First-principles data

With DFT-PBE, we obtain for the CuPt-ordered Ga₀.₅Al₀.₅As(11-20) surface (d_slab = 12.2 Å) a CBM depth below vacuum of 4.13 eV.

Calculations on a sheet of 2H-MoTe2 (space group P63/mmc) (1 layer) with rVV10 yield a CBM depth below vacuum of 3.98 eV. In the lab, MoTe2 (P63/mmc) shows an electron affinity of 4.14 eV (film, 5.6 nm, UPS valence edge combined with the Tauc gap).

With DFT-HSE06, we obtain for a 2D slab of SnSb₂Te₄ (space group R-3m) (1 layer thick) a CBM depth below vacuum of 4.20 eV.

Calculations on a 2D slab of rhombohedral Bi₂Se₃ (space group R-3m) (2 ML) with PBE+D3(BJ) yield a CBM depth below vacuum of 5.08 eV.

With PBEsol+D3(BJ), we obtain for the half-Heusler LiCdAs(110) surface (d_slab = 4.5 Å) a CBM depth below vacuum of 3.37 eV.

With PBE+D3(BJ), we obtain for a 2D slab of ordered In₀.₅Ga₀.₅Se (space group R3m) (1 layer thick) (remark: doubtful) a CBM depth below vacuum of 4.45 eV.

Calculations on a 2D slab of ordered GeS₀.₅Se₀.₅ (space group Pmc2₁) (1 layer thick) with HSE06@PBE yield a CBM depth below vacuum of 3.08 eV.

Calculations on the In₃PAsSb(11-20) surface (space group P3m1) (d_slab = 8.7 Å) with DFT-PBEsol yield a CBM depth below vacuum of 3.99 eV.

With PBEsol+D3, we obtain for the ordered Al₀.₅Ga₀.₅P₀.₅As₀.₅(010) surface (space group Pmc2₁) (d_slab = 13.6 Å) a CBM depth below vacuum of 4.20 eV.

With PBE+D4, we obtain for the CuPt-ordered InP₀.₅As₀.₅(11-20) surface (space group R3m) (d_slab = 8.4 Å) a CBM depth below vacuum of 3.94 eV.

With rev-vdW-DF2, we obtain for a sheet of PbZrBr6 (space group P312) (3 layers) a CBM depth below vacuum of 4.45 eV.

Calculations on a 2D slab of InSbSe₃ (space group R3m) (2 ML) with DFT-HSE06 (remark: doubtful) yield a CBM depth below vacuum of 5.46 eV.